Calculated properties

MgSc2Se4 (I-42m, no. 121), on the lattice of MgAl2Se4
functional: HSE06
calculated energy gap: 2.8 eV
experiment: MgSc2Se4 (Fd-3m): optical gap 2.3 eV (a weak edge, below a stronger one near 2.8 eV, at 295 K, from a Tauc plot of absorption, on a powder)

Zr3VCo2 (Fmm2, no. 42)
functional: HSE06
calculated energy gap: 0.0 eV

ordered ScAl0.75Ga0.25O3 (P-1, no. 2)
functional: B3LYP
calculated energy gap: 6.8 eV

NaYO2 (I41/amd)
functional: r²SCANh
calculated energy gap: 5.9 eV

W2VB4 (Immm, no. 71)
functional: LDA
calculated energy gap: 0.0 eV

Sr3SSe2 (P-3m1, no. 164)
functional: r²SCANh
calculated energy gap: 3.2 eV

TiMoC2 (R3m, no. 160)
functional: HSE06
calculated energy gap: 0.0 eV

CsNaSe (P4/nmm), on the lattice of RbNaSe
functional: B1WC
calculated energy gap: 3.3 eV

ordered BeZn1.5Cd0.5SeTe2 (C2, no. 5), -2% uniaxial strain along [100]
functional: r²SCAN+SOC
calculated energy gap: 1.5 eV

RbBaP (P6_3/mmc, no. 194)
functional: LAK
calculated energy gap: 1.3 eV

ordered Ge0.5Si0.5O2 (C222_1, no. 20)
functional: M06-2X
calculated energy gap: 9.7 eV

GaIn2As2Sb (P3m1, no. 156)
functional: HSE06
calculated energy gap: 0.0 eV

Zr5TaAl3C3 (Cm, no. 8)
functional: HSE03
calculated energy gap: 0.0 eV

HfO2 (P42/nmc)
functional: WC
calculated energy gap: 4.6 eV
experiment: HfO2 (phase not stated): band gap 5.9 eV

ordered AlP0.75As0.25 (P3m1, no. 156)
functional: HSE06
calculated energy gap: 2.4 eV

La3AuGa2 (P4/mmm, no. 123)
functional: HSE12
calculated energy gap: 0.0 eV